First-principles data

HfO2 in P-3m1 / HSE06+D3(BJ) (remark: without LO-TO splitting) / highest zone-center phonon frequency 577 cm-1; vs measured: HfO2 (P21/c): highest zone-centre phonon 773 cm⁻¹ (Raman scattering)
HfZrCuZn in P4mm / r2SCAN / resistivity times mean free path, ρλ (in the basal plane) 11.65 10⁻¹⁶ Ω m² / resistivity times mean free path, ρλ (along c) 14.03 10⁻¹⁶ Ω m²